Q: What does HSE06@PBE give for Ca4PdO6 [R-3c, no. 167]?
A: The calculated lowest direct bandgap is 3.579 eV.

Q: What does r²SCAN give for InGaAl2N4 [Pm, no. 6]?
A: The lattice constant a is 5.242 Å, the b is 3.214 Å, the c-axis length is 11.22 Å, the mass density is 5.173 g/cm3, the mean distance to the closest neighbouring atom is 1.920 Å and the angle between the a and c axes of the conventional cell is 90.05 deg.

Task: estimate the LDA result for NiCu2Al3 [P4/mmm, no. 123].
Answer: calculated band gap E_g 0.00 eV

Q: What does GGA-PBEsol give for Hf2TiSiO8 [I-4m2, no. 119] (+2.4% strain along the [110] axis, no transverse cell relaxation) (remark: doubtful)?
A: The min. Hf–1NN distance is 2.089 Å.

Q: What does MACE-MPA-0 (machine-learned potential) give for Ag9CuIn2Sn4 [Cm, no. 8] (uniaxial strain ∥ [100]: +1%)?
A: The mean atomic volume is 20.2 Å³ per atom.

Task: estimate the AM05 result for LiTi3O4 [Cmmm] (at 20 GPa).
Answer: density of electronic states g(E) within roughly 0.2 eV on either side of the Fermi level 0.389 states/eV per atom

Task: estimate the HSE result for Bi2FeAlSe6 [R3, no. 146].
Answer: maximum local spin moment 3.829 Bohr magnetons

Q: What does r²SCAN give for Ge3Si [R-3m]?
A: The mean atomic volume is 22.1 Å³ per atom.

Task: estimate the GGA-PBEsol result for KTlCl2 [P-3m1, no. 164].
Answer: E_f -1.45 eV/atom

Task: estimate the GGA-PBE result for GeSc2Te4 [I-4m2].
Answer: calculated lowest direct bandgap 0.238 eV

Task: estimate the PBE+D3(BJ) result for wurtzite CuCl [P63mc] (remark: without LO-TO splitting).
Answer: top zone-centre optical mode 273 cm-1
In the lab, CuCl (F-43m) shows a highest zone-centre phonon of 166 cm⁻¹ (4.2 K, inelastic neutron scattering).

Task: estimate the PBE0@PBE result for a sheet of SnGeHf2O6 (+1.5% biaxial strain in its plane) (remark: doubtful).
Answer: electron affinity 1.87 eV

Task: estimate the MACE-MPA-0+D3(BJ) (machine-learned potential) result for CuBiTeCl2 [Cmcm, no. 63] (remark: without LO-TO splitting).
Answer: top zone-centre optical mode 287 cm-1

Q: What does GGA-PBEsol give for HfTi3O8 [C222, no. 21]?
A: The lattice constant a is 5.412 Å, the b is 9.852 Å, the c-axis length is 5.419 Å, the mass density is 5.173 g/cm3, the mean distance to the closest neighbouring atom is 1.941 Å and the min. Ti–1NN distance is 1.912 Å.

Task: estimate the r2SCAN+D4 result for a two-dimensional crystal of NaGaSSe.
Answer: density of electronic states g(E) within roughly 0.2 eV on either side of the Fermi level 1.226 states/eV per atom

Q: What does GGA-PBE give for Mg2STe [P4/mmm, no. 123] (8 GPa) (remark: doubtful)?
A: The direction-averaged hole mass m_h (harmonic mean) is 0.361 m_0.

Task: estimate the PBE+U+D3(BJ) result for Cu2InScO4 [P-3m1, no. 164] (constrained to the Cu2InAlO4 lattice).
Answer: calculated lowest direct bandgap 2.184 eV

Q: What does PET-OMAD-S (machine-learned potential) give for LaCu [Pm-3m, no. 221]?
A: The mean atomic volume is 22.9 Å³ per atom.

Q: What does GGA-PBE give for Fe4Co3 [R3, no. 146] (10 GPa)?
A: The lattice constant a is 6.583 Å, the c-axis length is 6.088 Å, the mass density is 8.725 g/cm3 and the mean distance to the closest neighbouring atom is 2.458 Å.

Q: What does AM05 give for La2FeAlO6 [P4/mmm, no. 123]?
A: The magnetic moment per atom is 0.24 μB/atom.

Q: What does r²SCAN give for Ge2SSe3 [C2] (+1.6% uniaxial strain along [001])?
A: The energy difference ΔE with respect to the unstrained lattice is 0.503 meV per atom and the longitudinal stress in uniaxial tension (+) or compression (−) is 0.375 GPa.

Task: estimate the GGA-PBEsol result for AuBSi [P6_3/mmc, no. 194].
Answer: lowest zone-center optical phonon frequency (negative if imaginary) -161.7 cm-1

Task: estimate the GGA-PBEsol result for Fe2Ni [P-3m1, no. 164] ((10-10) biaxial strain, ε = -0.75%).
Answer: c-axis length 2.399 Å, mass density 8.685 g/cm3, mean distance to the closest neighbouring atom 2.396 Å, min. Ni–1NN distance 2.399 Å, longest Ni–X distance (X = first-shell neighbor) 2.443 Å and out-of-plane strain ε_⊥ for the (10-10) orientation 0.648 %

Task: estimate the GGA-PBE result for Cu2MnGaSe4 [I-4, no. 82].
Answer: density of electronic states g(E) within roughly 0.2 eV on either side of the Fermi level 0.344 states/eV per atom, spin polarisation near the Fermi level 99.34 % and maximum local spin moment 3.930 Bohr magnetons